{"compound": "Ag2Au intermetallic", "space_group": "I4/mmm", "system": "+3% biaxial strain in the (001) plane", "method": "HSE06 hybrid DFT", "theoretical band gap [eV]": 0.00}
{"compound": "AlB2P3", "space_group": "P3m1", "method": "HSE06 hybrid DFT", "lowest optical phonon at the zone centre (negative if imaginary) [cm⁻¹]": 122.2}
{"compound": "NbTi5C6 (niobium titanium carbide)", "space_group": "P-3m1", "method": "GGA-PBEsol", "resistivity at 300 K [μΩ cm]": 24.0}
{"compound": "PbZnS2", "space_group": "Pmn21", "system": "at 2 GPa", "method": "rVV10", "lowest optical phonon at the zone centre (negative if imaginary) [cm⁻¹]": 18.66}
{"compound": "IrPO4", "space_group": "I41md", "method": "r2SCAN meta-GGA", "density [g/cm³]": 8.405, "mean distance to the nearest neighbour [Å]": 1.707, "lattice constant a [Å]": 6.275, "lattice constant c [Å]": 5.764, "mean distance from P to its 6 nearest neighbours [Å]": 1.780}
{"compound": "RePtMo2S8 (rhenium platinum molybdenum sulfide)", "space_group": "P-6m2", "method": "DFT-LDA", "magnetic moment [μB/atom]": 0.00}
{"compound": "CuInSe2", "space_group": "I-42m", "method": "r2SCAN+D4", "volume [Å³/atom]": 25.9, "experiment": "CuInSe2 (I-42d): volume 24.24 Å³/atom (diffraction)"}
{"compound": "Li2CaI4 (lithium calcium iodide)", "space_group": "C2/m", "method": "LC-ωPBE", "bulk modulus [GPa]": 13}